{"compound": "GdCo₄P₁₂", "space_group": "Im3̄, #204", "method": "PBE+U", "atomic volume [Å3/atom]": 14.0}
{"compound": "PdIn", "space_group": "Pm3̄m, #221", "method": "r2SCAN", "atomic volume [Å3/atom]": 17.5}
{"compound": "4H-Ge", "space_group": "P63/mmc", "system": "+3% biaxial strain in the (0001) plane", "lab value": "unstrained Ge (Fd-3m): volume = 22.64 Å³/atom (298 K, diffraction)", "method": "GFN1-xTB (tight binding)", "atomic volume [Å3/atom]": 25.3}
{"compound": "Fe₂B", "space_group": "I4/mcm, #140", "system": "spin polarisation off", "lab value": "Fe2B (I4/mcm): volume = 9.24 Å³/atom (diffraction)", "method": "LDA", "atomic volume [Å3/atom]": 8.1}
{"compound": "T′-La₂PdO₄", "system": "external pressure of 4 GPa", "lab value": "La2PdO4 (I4/mmm) at ambient pressure: volume = 14.82 Å³/atom (diffraction)", "method": "PET-OMat-S (machine-learned potential)", "atomic volume [Å3/atom]": 14.6}
{"compound": "CuI", "space_group": "P4/nmm, #129", "system": "-2% axial strain in the [110] direction", "lab value": "unstrained CuI (F-43m): volume = 29.08 Å³/atom (diffraction)", "method": "PET-OMAD-S+D3(BJ) (machine-learned potential)", "atomic volume [Å3/atom]": 23.1}
{"compound": "NbMoSe₂S₂", "space_group": "P6̄m2, #187", "method": "LDA", "atomic volume [Å3/atom]": 18.8}
{"compound": "Cd₂STe", "space_group": "R3m, #160", "system": "+3% axial strain in the [11̄00] direction", "method": "PET-MAD-S 1.6+D3(BJ) (machine-learned potential)", "atomic volume [Å3/atom]": 29.7}
{"compound": "GaSb", "space_group": "Pmmn", "method": "LDA", "remark": "doubtful: the cells may differ in a second way, such as a distortion that only some of them made, so their differences needn't come from the stated change", "atomic volume [Å3/atom]": 22.7}
{"compound": "InGaN₂", "space_group": "P3m1, #156", "method": "PBEsol", "atomic volume [Å3/atom]": 13.4}
{"compound": "CaMgGe2Si2", "space_group": "R3m", "system": "-1.5% uniaxial strain along [1-100]", "method": "PET-MAD-S 1.6 (machine-learned potential)", "atomic volume [Å3/atom]": 21.1}
{"compound": "Ga₄TeSe₂S", "space_group": "P3m1, #156", "method": "r2SCAN+D3(BJ)", "atomic volume [Å3/atom]": 25.2}
{"compound": "Ca₂TiSnO₆", "space_group": "I4/m, #87", "method": "PBEsol", "atomic volume [Å3/atom]": 11.8}
{"compound": "SnGe", "space_group": "P3m1, #156", "method": "PBE", "atomic volume [Å3/atom]": 30.1}
{"compound": "ZnIn₂S₄", "space_group": "Ama2, #40", "lab value": "ZnIn2S4 (R3m): volume = 22.90 Å³/atom (diffraction)", "method": "PBEsol", "atomic volume [Å3/atom]": 23.4}
{"compound": "Ga₈P₃As₅", "space_group": "P2, #3", "system": "-1.5% axial strain in the [100] direction", "method": "CHGNet 0.3.0 (machine-learned potential)", "atomic volume [Å3/atom]": 22.4}
{"compound": "Co₃PdSi₄", "space_group": "R3, #146", "system": "+1% axial strain in the [0001] direction", "method": "r2SCAN", "atomic volume [Å3/atom]": 11.4}
{"compound": "Y₂Fe₁₇C₃", "space_group": "R3̄m, #166", "method": "PBEsol", "atomic volume [Å3/atom]": 11.5}
{"compound": "Heusler LuCu2In", "space_group": "Fm-3m", "system": "at 5 GPa", "lab value": "LuCu2In (Fm-3m) at ambient pressure: volume = 17.24 Å³/atom (diffraction)", "method": "PET-MAD-S 1.6 (machine-learned potential)", "atomic volume [Å3/atom]": 16.3}
{"compound": "cubic Cs₂NaFeF₆", "lab value": "volume = 16.68 Å³/atom (diffraction)", "method": "MACE-MPA-0 (machine-learned potential)", "atomic volume [Å3/atom]": 18.0}
{"compound": "TiHf₃C₃N", "space_group": "R3m, #160", "system": "(0001) biaxial strain, ε = +2%", "method": "SevenNet-0 (machine-learned potential)", "atomic volume [Å3/atom]": 12.0}
{"compound": "BaY₂Ni₂O₇", "space_group": "I4/mmm, #139", "method": "PBE+U", "atomic volume [Å3/atom]": 12.3}
{"compound": "In₃GaP₄", "space_group": "R3m, #160", "system": "(0001) biaxial strain, ε = -1.6%", "method": "PBEsol", "atomic volume [Å3/atom]": 23.5}
{"compound": "Cu3Au-type NbIr₃", "lab value": "volume = 14.72 Å³/atom (diffraction)", "method": "r2SCAN+rVV10", "atomic volume [Å3/atom]": 14.7}